First-principles data

At the DFT (r2SCAN) level, Zn3Y2O6 (R3m) shows a density ρ of 5.172 g/cm³, an average nearest-neighbour interatomic distance of 2.021 angstrom, a unit-cell parameter a of 3.539 angstrom, a lattice constant c of 41.73 angstrom and a Zn-site bond length averaged over the 4 nearest neighbours of 2.061 angstrom.

At the DFT (r2SCAN) level, IrCoGe2Si2 (R-3m) shows a density ρ of 8.435 g/cm³, an average nearest-neighbour interatomic distance of 2.358 angstrom, a unit-cell parameter a of 3.902 angstrom, a lattice constant c of 20.27 angstrom and a Co-site bond length averaged over the 8 nearest neighbours of 2.354 angstrom.

At the DFT (r2SCAN) level, Cu2ZnGeS2Se2 (P1) shows a density ρ of 5.035 g/cm³, an average nearest-neighbour interatomic distance of 2.309 angstrom, a unit-cell parameter a of 5.452 angstrom, a b of 5.456 angstrom, a lattice constant c of 6.617 angstrom and a Ge-site bond length averaged over the 4 nearest neighbours of 2.333 angstrom.

According to DFT (r2SCAN), Pd2Co3In3 (P-62m) has a density ρ of 9.104 g/cm³, an average nearest-neighbour interatomic distance of 2.556 angstrom, a unit-cell parameter a of 6.356 angstrom, a lattice constant c of 3.826 angstrom and a Co-site bond length averaged over the 12 nearest neighbours of 2.932 angstrom.

According to DFT (r2SCAN), LaZrO2 (R-3m) has a density ρ of 7.642 g/cm³, an average nearest-neighbour interatomic distance of 2.346 angstrom, a unit-cell parameter a of 3.399 angstrom, a lattice constant c of 17.08 angstrom and an O-site bond length averaged over the 3 nearest neighbours of 2.254 angstrom.

According to hybrid DFT (HSE06), ordered In0.75Al0.25Sb (Amm2) has a density ρ of 5.317 g/cm³ and an average nearest-neighbour interatomic distance of 2.753 angstrom.

According to rVV10, Ta2SnTe6 (C2/m) has a density ρ of 7.626 g/cm³, an average nearest-neighbour interatomic distance of 2.862 angstrom, a unit-cell parameter a of 18.00 angstrom, a b of 3.809 angstrom, a lattice constant c of 8.166 angstrom and a β (conventional cell) of 104.3 degrees.

According to DFT-PBEsol, PbCd3Se2S2 (P1) (P1 ordering, 50% unlike pairs) has a density ρ of 6.027 g/cm³, an average nearest-neighbour interatomic distance of 2.576 angstrom, a unit-cell parameter a of 7.768 angstrom, a b of 8.104 angstrom and a lattice constant c of 8.105 angstrom.

At the DFT (r2SCAN) level, 4H-silicon (P63/mmc) shows a density ρ of 2.320 g/cm³, an average nearest-neighbour interatomic distance of 2.352 angstrom, a unit-cell parameter a of 3.838 angstrom, a lattice constant c of 12.61 angstrom and a Si-site bond length averaged over the 4 nearest neighbours of 2.355 angstrom. Experimentally, Si (P63/mmc) has a = 3.837, c = 12.586 Å (4-layer polytype, synchrotron X-ray diffraction). Experimentally, Si (diamond type, Fd-3m) has a density of 2.33 g/cm³.

At the DFT-PBEsol level, TaMn4PtC2 (Immm) shows a density ρ of 12.31 g/cm³, an average nearest-neighbour interatomic distance of 2.115 angstrom, a unit-cell parameter a of 2.719 angstrom, a b of 5.313 angstrom, a lattice constant c of 11.58 angstrom and a Ta-site bond length averaged over the 2 nearest neighbours of 2.357 angstrom.

At the DFT-PBEsol level, LiGaC4N4 (P-43m) shows a density ρ of 1.446 g/cm³, an average nearest-neighbour interatomic distance of 1.327 angstrom, a unit-cell parameter a of 5.921 angstrom and a Ga-site bond length averaged over the 4 nearest neighbours of 1.947 angstrom. In the lab, LiGaC4N4 (P-43m) shows a = 5.874 Å (powder, quantitative X-ray diffraction).

According to rev-vdW-DF2, molybdenum triselenide (MoSe3) (Pnma) has a density ρ of 5.350 g/cm³, an average nearest-neighbour interatomic distance of 2.359 angstrom, a unit-cell parameter a of 13.21 angstrom, a b of 4.753 angstrom, a lattice constant c of 6.580 angstrom and an average first-shell bond length around the Se site of 2.429 angstrom.

At the rVV10 level, C12H16ZnN2S8 (C2/m) shows a density ρ of 1.646 g/cm³, an average nearest-neighbour interatomic distance of 1.317 angstrom, a unit-cell parameter a of 15.97 angstrom, a b of 7.675 angstrom, a lattice constant c of 9.665 angstrom and a β (conventional cell) of 119.7 degrees.

According to DFT (r2SCAN), Na4SrAs2 (R-3m) has a density ρ of 3.078 g/cm³, an average nearest-neighbour interatomic distance of 2.981 angstrom, a unit-cell parameter a of 4.946 angstrom, a lattice constant c of 25.17 angstrom and an average first-shell bond length around the Na site of 3.149 angstrom.

According to rev-vdW-DF2, tin monophosphide (SnP) (P-3m1) has a density ρ of 4.917 g/cm³, an average nearest-neighbour interatomic distance of 2.579 angstrom, a unit-cell parameter a of 4.004 angstrom, a lattice constant c of 7.280 angstrom and a Sn-site bond length averaged over the 4 nearest neighbours of 2.654 angstrom. Measurements on it find a = 4.392, c = 6.04 Å (hexagonal). Measurements on SnP (hexagonal) find a density of 4.98 g/cm³ (298 K).

At the DFT (r2SCAN) level, Nb2Mo3 (R-3m) shows a density ρ of 9.538 g/cm³, an average nearest-neighbour interatomic distance of 2.748 angstrom, a unit-cell parameter a of 4.524 angstrom, a lattice constant c of 13.96 angstrom and a Nb-site bond length averaged over the 14 nearest neighbours of 2.961 angstrom.

At the DFT (r2SCAN) level, MoPdTe4 (P21/c) shows a density ρ of 8.068 g/cm³, an average nearest-neighbour interatomic distance of 2.703 angstrom, a unit-cell parameter a of 6.600 angstrom, a b of 6.662 angstrom, a lattice constant c of 6.673 angstrom and a β (conventional cell) of 90.35 degrees.

According to r2SCAN+D3(BJ), C14H14N4S6 (P-1) has a density ρ of 1.651 g/cm³, an average nearest-neighbour interatomic distance of 1.215 angstrom, a unit-cell parameter a of 4.388 angstrom, a b of 8.888 angstrom, a lattice constant c of 11.61 angstrom and an average first-shell bond length around the S site of 1.682 angstrom.

At the DFT-PBEsol level, CeFe2Al3 (P6/mmm) (remark: not the ground state) shows a density ρ of 5.788 g/cm³, an average nearest-neighbour interatomic distance of 2.607 angstrom, a unit-cell parameter a of 5.211 angstrom, a lattice constant c of 4.060 angstrom and a Fe-site bond length averaged over the 6 nearest neighbours of 2.527 angstrom.

According to rVV10, CH7Ga3O (P-1) has a density ρ of 2.337 g/cm³, an average nearest-neighbour interatomic distance of 1.506 angstrom, a unit-cell parameter a of 6.465 angstrom, a b of 6.808 angstrom, a lattice constant c of 8.583 angstrom and an average first-shell bond length around the Ga site of 1.610 angstrom.

At the DFT (r2SCAN) level, cubic double perovskite Sr2CrNbO6 (AFM, alternating (111) planes) shows a density ρ of 5.624 g/cm³ and an average nearest-neighbour interatomic distance of 2.134 angstrom.

At the DFT (r2SCAN) level, Sb3Ga2N5 (I-4m2) shows a density ρ of 6.261 g/cm³, an average nearest-neighbour interatomic distance of 2.023 angstrom, a unit-cell parameter a of 3.224 angstrom, a lattice constant c of 29.34 angstrom and a Sb-site bond length averaged over the 4 nearest neighbours of 2.371 angstrom.

At the DFT (r2SCAN) level, SrLaAgZn (Cm) shows a density ρ of 5.620 g/cm³, an average nearest-neighbour interatomic distance of 3.036 angstrom, a unit-cell parameter a of 12.21 angstrom, a b of 9.762 angstrom, a lattice constant c of 8.585 angstrom and a β (conventional cell) of 112.6 degrees.

According to DFT (r2SCAN), Hf6HgBi2 (P-62m) has a density ρ of 13.79 g/cm³, an average nearest-neighbour interatomic distance of 2.906 angstrom, a unit-cell parameter a of 7.763 angstrom, a lattice constant c of 3.899 angstrom and a Hg-site bond length averaged over the 6 nearest neighbours of 2.756 angstrom.

At the DFT-PBEsol level, RuPtCuAl (F-43m) shows a density ρ of 11.74 g/cm³, an average nearest-neighbour interatomic distance of 2.609 angstrom, a unit-cell parameter a of 6.026 angstrom and a Cu-site bond length averaged over the 8 nearest neighbours of 2.609 angstrom.

According to DFT (r2SCAN), Pt3Mg (I4/mmm) has a density ρ of 16.46 g/cm³, an average nearest-neighbour interatomic distance of 2.790 angstrom, a unit-cell parameter a of 3.945 angstrom, a lattice constant c of 7.903 angstrom and a Pt-site bond length averaged over the 12 nearest neighbours of 2.791 angstrom.

According to DFT (r2SCAN), MoRh (Pmma) has a density ρ of 11.40 g/cm³, an average nearest-neighbour interatomic distance of 2.706 angstrom, a unit-cell parameter a of 13.33 angstrom, a b of 2.727 angstrom, a lattice constant c of 4.782 angstrom and a Mo-site bond length averaged over the 12 nearest neighbours of 2.736 angstrom.

At the hybrid DFT (HSE06) level, ScSn2TaO6 (Fm-3m) shows a density ρ of 6.996 g/cm³, an average nearest-neighbour interatomic distance of 2.162 angstrom, a unit-cell parameter a of 8.098 angstrom and a Sn-site bond length averaged over the 12 nearest neighbours of 2.864 angstrom.

According to DFT-PBEsol, LiCuN (Pmn21) has a density ρ of 4.516 g/cm³, an average nearest-neighbour interatomic distance of 1.931 angstrom, a unit-cell parameter a of 2.920 angstrom, a b of 4.549 angstrom, a lattice constant c of 4.677 angstrom and a Cu-site bond length averaged over the 3 nearest neighbours of 1.914 angstrom.

According to DFT (r2SCAN), GaAl3SbAs3 (P3m1) has a density ρ of 4.220 g/cm³, an average nearest-neighbour interatomic distance of 2.486 angstrom, a unit-cell parameter a of 4.090 angstrom, a lattice constant c of 13.51 angstrom and a Sb-site bond length averaged over the 4 nearest neighbours of 2.606 angstrom.

At the DFT (r2SCAN) level, Al5N2As3 (R3m) shows a density ρ of 3.698 g/cm³, an average nearest-neighbour interatomic distance of 2.138 angstrom, a unit-cell parameter a of 3.648 angstrom, a lattice constant c of 45.32 angstrom and an average first-shell bond length around the Al site of 2.253 angstrom.

According to rVV10, WPt3S8 (C2/m) has a density ρ of 7.299 g/cm³, an average nearest-neighbour interatomic distance of 2.429 angstrom, a unit-cell parameter a of 12.20 angstrom, a b of 3.567 angstrom, a lattice constant c of 12.24 angstrom and a β (conventional cell) of 118.8 degrees.